At the r²SCAN level, gallium tantalate (GaTaO$_{4}$) (#30) shows an optical permittivity ε$_{opt}$ of 4.72, a lowest optical phonon frequency at Γ of 115 cm-1 and a highest Γ-point phonon frequency including LO–TO splitting of 866 cm-1.

According to r2SCAN+rVV10, C64 Ca1 O64 Ru15 (#12) has a total magnetic moment per atom of 0.00 μB/atom.

According to HSE06+TS (on r2SCAN+D4's structures), HfNCl (R-3m) (scheme: MBD-FI, parts: layers) has an E$_{exf}$ (HSE06+TS) of 23.0 meV/Å².

At the r²SCAN level, Ta6S (C2/c) shows a mass per unit volume of 15.14 g/cm^3, a ΔE vs. competing phases of -1 meV/atom, a cohesive energy per atom of 7.56 eV/atom and a density of states at the Fermi energy of 0.55 per eV per atom. In experiments on it, the density is 15.21 g/cm³ (directly measured density).

According to r2SCANh, Ge1 Rh2 (#62) has a formation energy of -0.56 eV/atom.

At the r²SCAN level, the (111) surface of MoZn7 (Fm-3m) shows a surface energy σ of 1.21 J/m2.

At the r2SCAN+U level, Cu1 F6 Sr2 (#64) shows a bulk modulus K of 73 GPa.

At the r²SCAN level, Al1 Hf15 N8 (#44) shows an average volume per atom of 15.2 Å³ per atom.

According to r²SCAN, Zn12HfTi23O60 (Cm) has a total magnetic moment per atom of 0.00 μB/atom.

According to r²SCAN, barium bismuth tantalate (BaBi$_{2}$Ta$_{2}$O$_{9}$) (#36) has an average volume per atom of 14.3 Å³ per atom. As measured, BaBi2Ta2O9 (I4/mmm) has a volume of 14.09 Å³/atom (diffraction).

According to HSE, Ag1 In1 Mg2 Se4 (#31) has a formation energy of -0.98 eV/atom.

According to r2SCAN+rVV10, a neutral Te vacancy in KYTe2 (R-3m) has a change in net magnetic moment per vacancy of 0.00 Bohr magnetons.